Calculated properties

Q: What does SCAN+rVV10 give for Ag<sub>3</sub>PS<sub>4</sub> (No. 31) (+6.75% shear strain between [001] and [010])?
A: The computed band gap is 1.42 eV.
Experiment gives unstrained Ag3PS4 (Pmn21) an optical gap of 2.43 eV (at room temperature, by diffuse reflectance).

Q: What does HSE give for Pb<sub>4</sub>CaSe<sub>5</sub> (No. 87) (on the lattice of CaPb4S5)?
A: The computed band gap is 1.27 eV.

Task: estimate the rVV10 result for TaPtS3Se (P3m1) (remark: without LO-TO splitting).
Answer: highest zone-center phonon frequency 332 cm⁻¹

Task: estimate the rVV10 result for C<sub>26</sub>H<sub>16</sub>Se<sub>2</sub> (No. 14).
Answer: bulk modulus 15 GPa